r²SCAN+rVV10 run on Y3Sc2Ga3N8 (space group Cm) finished: calculated smallest direct gap = 1.820 eV
PBE run on Al6PAs5 (space group Pm) finished: mean electron mass = 0.32 electron masses
PBEsol run on trigonal ordered Cd0.25Zn0.75Te (space group #156), (0001) in-plane biaxial strain of -1.2% finished: lowest optical phonon at the zone centre (negative if imaginary) = 26.91 cm⁻¹
PET-OMat-S (machine-learned potential) run on trigonal CuGaS2 (space group #156), (0001) in-plane biaxial strain of +1% finished: energy relative to the unstrained cell = 1.795 meV/atom, mean in-plane stress, positive in tension = 1.472 GPa
r2SCAN run on BaAgBi (space group P63/mmc) finished: bulk modulus = 38 GPa
PET-MAD-S 1.6 (machine-learned potential) run on monoclinic ScTi4TaGa8 (space group #12), uniaxially strained by -3% along [001] finished: energy relative to the unstrained cell = 7.119 meV/atom, uniaxial stress, positive in tension = -4.701 GPa
AM05 run on α-B (space group R-3m), +1.5% uniaxial strain along [1-100] finished: volume = 7 Å³ per atom [experimental value: unstrained B (R-3m): volume = 7.32 Å³/atom (diffraction)]
SevenNet-0 (machine-learned potential) run on tetragonal Sr2PbTiO6 (space group #99) (remark: doubtful: it relaxed to a cell whose proportions differ from the given one's by over 8%) finished: volume = 15 Å³ per atom
rev-vdW-DF2 run on tetragonal BePb4SSe4 (space group #107), at p = 3 GPa finished: change in volume = -6.316 %
LDA run on TiReSi (space group P-62m) finished: density of states within about 0.2 eV of the Fermi level = 0.251 states/eV per atom
MACE-MPA-0+D3(BJ) (machine-learned potential) run on trigonal CsAu3Se2 (space group #164), -2.25% biaxial strain parallel to (10-10), zero out-of-plane strain finished: energy relative to the unstrained cell = 4.922 meV/atom, mean in-plane stress, positive in tension = -1.299 GPa
PET-OMAD-S (machine-learned potential) run on orthorhombic GaB7N8 (space group #44) (remark: doubtful: it includes the strain energy of another functional's geometry) finished: energy of formation = -0.9 eV per atom
revPBE run on VMoSe5 (space group I4mm) finished: density of states within about 0.2 eV of the Fermi level = 0.711 states/eV per atom
PBEsol run on SrCa3Zn2N4 (space group Amm2) finished: volume = 16 Å³ per atom
PBEsol run on defect chalcopyrite HgGa2S4, uniaxially strained by -1% along [001] finished: calculated band gap = 1.6 eV [experimental value: unstrained HgGa2S4 (defect chalcopyrite, I-4): band gap = 2.84 eV (298 K)]
PBEsol run on monoclinic Na6ZnSn2 (space group #12), +3.6% biaxial strain parallel to (010), zero out-of-plane strain finished: mean distance to the nearest neighbour = 3.022 Å, shortest distance from Zn to its first shell of neighbours = 2.593 Å, longest distance from Zn to its first shell of neighbours = 2.593 Å